DFT results

When AgAlV3O8 (space group #8) is calculated with PBE+U, the mean atomic volume is 11.0 Å³ per atom. We ran GGA-PBEsol on Cd3Zn3S5Se (space group #25) and found that its mean atomic volume is 18.2 Å³ per atom. We ran DFT-LDA on NaCl-type LiI (pressurized to 4 GPa) and found that its mean atomic volume is 21.7 Å³ per atom. Experimentally, LiI (Fm-3m) at ambient pressure has a volume of 27.00 Å³/atom (diffraction). When LaY2LuO6 (space group P3m1) (+3% uniaxial strain along [0001]) is calculated with GGA-PBE, the mean atomic volume is 14.4 Å³ per atom. We ran vdW-DF-cx on orthorhombic CaBr2 (under biaxial strain of +1.2% in the (100) plane) and found that its mean atomic volume is 32.6 Å³ per atom. Measurements on unstrained CaBr2 (Pnnm) find a volume of 32.74 Å³/atom (diffraction). When Y4As2O3 (space group P-6m2) is calculated with GGA-PBEsol, the mean atomic volume is 18.5 Å³ per atom. When BaHfGe2Cl (space group #9) (+1.2% strain applied along the [100] axis) is calculated with GGA-PBE, the mean atomic volume is 27.7 Å³ per atom. When antiperovskite Sc3InB (pressurized to 12 GPa) is calculated with LAK, the mean atomic volume is 18.8 Å³ per atom. As measured, Sc3InB (Pm-3m) at ambient pressure has a volume of 18.96 Å³/atom (diffraction). When Sb2OSeTe (space group R3m) is calculated with PBE+D3(BJ), the mean atomic volume is 23.2 Å³ per atom. We ran SevenNet-0 (machine-learned potential) on ordered Hf0.25Zr0.75N (space group #65) and found that its mean atomic volume is 12.2 Å³ per atom. When ErHfC4 (space group #47) (under biaxial strain of +1.5% in the (010) plane) is calculated with PET-OMat-S (machine-learned potential), the mean atomic volume is 10.5 Å³ per atom. We ran MACE-MPA-0 (machine-learned potential) on B6NP2As3 (space group #156) and found that its mean atomic volume is 12.1 Å³ per atom. We ran DFT-LDA on MnCo (space group P-6m2) (-3% uniaxial strain along [0001]) and found that its mean atomic volume is 9.6 Å³ per atom. We ran GFN1-xTB (tight binding) on ordered In0.5Ga1.5O3 (space group #8) and found that its mean atomic volume is 12.5 Å³ per atom. We ran DFT-LDA on AlBN2 (space group #187) and found that its mean atomic volume is 11.8 Å³ per atom. When RbEu2Ta3O10 (space group #123) is calculated with PBE+U, the mean atomic volume is 15.2 Å³ per atom. We ran GGA-PBEsol on BaSr3Si4N8 (space group #8) (under biaxial strain of -1.5% in the (001) plane) and found that its mean atomic volume is 13.7 Å³ per atom. When ordered InP0.2As0.8 (space group #82) (under biaxial strain of +1% in the (001) plane) is calculated with SevenNet-0 (machine-learned potential), the mean atomic volume is 29.1 Å³ per atom. We ran DFT-LDA on ilmenite KSbO3 and found that its mean atomic volume is 15.0 Å³ per atom. As measured, KSbO3 (R-3) has a volume of 15.11 Å³/atom (diffraction). We ran GGA-PBEsol on HfZr2TiO8 (space group #166) and found that its mean atomic volume is 10.3 Å³ per atom. When ScAl3O6 (space group #8) (under biaxial strain of +1.2% in the (100) plane) is calculated with rigid-ion Morse (force field), the mean atomic volume is 10.0 Å³ per atom. We ran vdW-DF-cx on OsSnSe (space group #31) and found that its mean atomic volume is 20.1 Å³ per atom. We ran r²SCAN on rock-salt SnSb (space group Fm-3m) and found that its mean atomic volume is 28.9 Å³ per atom. Measurements on it find a volume of 28.79 Å³/atom (diffraction). When Pb3ZrHf2O9 (space group #164) is calculated with r2SCAN+rVV10, the mean atomic volume is 14.1 Å³ per atom. We ran GGA-PBE on CsSnIBr2 perovskite (space group #123) (-1% strain applied along the [110] axis) and found that its mean atomic volume is 43.9 Å³ per atom. We ran PET-MAD-S 1.6 (machine-learned potential) on ordered Ga0.6Al0.4Sb (space group #160) and found that its mean atomic volume is 29.2 Å³ per atom. When AuAsSn2O6 (space group #25) is calculated with GGA-PBEsol, the mean atomic volume is 14.2 Å³ per atom. We ran PET-OMat-S+D3(BJ) (machine-learned potential) on WSSe (space group P-3m1) (+3% biaxial strain in the (0001) plane) and found that its mean atomic volume is 19.6 Å³ per atom. When Rb2InCuCl6 (space group #225) (under biaxial strain of +1.2% in the (001) plane) is calculated with r²SCAN, the mean atomic volume is 25.9 Å³ per atom. We ran r²SCAN on K3TaNb2O9 (space group Amm2) (+1.5% biaxial strain in the (100) plane) and found that its mean atomic volume is 13.2 Å³ per atom. We ran PET-MAD-S 1.6 (machine-learned potential) on Ga5Al3N8 (space group P3m1) (-0.5% uniaxial strain along [1-100]) and found that its mean atomic volume is 11.0 Å³ per atom. When SnCd4SeTe4 (space group #160) is calculated with DFT-LDA, the mean atomic volume is 25.7 Å³ per atom.